At the PBE level, ordered Hf<sub>0.25</sub>Zr<sub>0.25</sub>Ti<sub>0.5</sub>O<sub>2</sub> (space group C222) shows a density of 5.238 g/cm^3, an average distance from each atom to its closest neighbor of 1.998 Å, an a of 5.537 Å, a cell parameter along the b axis of 10.20 Å, a unit-cell edge length c of 5.537 Å and an average distance d<sub>avg</sub> from Hf to the 6 nearest atoms of 2.073 Å. According to PET-OMat-S (machine-learned potential), the (100) ordered Hf<sub>0.5</sub>Ti<sub>0.5</sub>Si surface (space group Pmn2<sub>1</sub>) (7.4 Å thick) has a surface energy γ of 1.8 J m⁻². At the AM05 level, S substituting for C in tetragonal LaC2 (space group I4/mmm) (1 in 16) shows a DOS within ~0.4 eV of E<sub>F</sub> of 0.322 states/eV per atom. According to r²SCAN+rVV10, the (110) CuAu-type NaBi surface (4.8 Å thick) has a DOS within ~0.2 eV of E<sub>F</sub> of 0.285 states/eV per atom. At the r²SCAN+D4 level, an I<sub>Se</sub> center (3-fold site) in BiSbSeTe<sub>2</sub> (space group Cm) (1-in-6 replacement) shows a computed widest DOS gap near the Fermi level E<sub>F</sub> of 0.279 eV and a computed HOMO-LUMO energy gap ΔE<sub>HL</sub> of 0.000 eV. According to BLYP, the (001) surface of B20 MnSi (space group P213) (6.7 Å film) has a DOS within ~0.2 eV of E<sub>F</sub> of 0.571 states/eV per atom, an electron spin polarization in an energy window around E<sub>F</sub> of -42.13 % and a highest spin magnetic moment among all atomic sites of 2.837 Bohr magnetons. At the PBEsol level, a neutral C vacancy in TiHfCN (space group R3m) (28-atom cell, from the pure elements) shows a formation enthalpy of 1.3 eV. At the PBEsol+D3 level, a sheet of GaS (space group R-3m) (3 layers) shows an E<sub>vac</sub> − E<sub>VBM</sub> of 5.7 eV. In the lab, GaS (P63/mmc) shows an ionisation energy of 6.5 eV (ultraviolet photoemission in ultrahigh vacuum).